Calculated properties

ZnRuSrH6 [F-43m]
functional: r²SCAN
volume: 9.8 Å³ per atom

Cu2LiO3 [Pmmn]
functional: r²SCAN
net magnetic moment: 0.00 μB per atom

PdNa2Br4 [C2/m]
functional: r2SCAN+rVV10
density: 4.11 g/cm³
energy above competing phases: 35 meV/atom
cohesive energy: 2.97 eV/atom

CdGeSiO5 [P21]
functional: a calculation of effective masses (r2SCAN on HSE06's structure, without spin-orbit coupling)
hole mass in the lightest direction: 10.16 mₑ
hole mass in the heaviest direction: 13.73 mₑ
holes' distance to the next band at their edge: 0.26 eV
electrons' least distance to the next band, among the states near their edge: 2.49 eV
holes' least distance to the next band, among the states near their edge: 0.01 eV

PaKO3 [Pnma]
functional: r2SCAN+rVV10
formation energy: -3.40 eV per atom

Sc2Cu2Ba3O5S2 [I4/mmm]
functional: HSE06
calculated band gap: 2.97 eV
lab value: band gap = 3.27 eV (powder, diffuse reflectance)

NiTa4C [P4/mcc]
functional: LDA
net magnetic moment: 0.00 μB per atom

ZrSe2 (zirconium diselenide) [Fd-3m]
functional: r²SCAN
formation energy: -1.57 eV per atom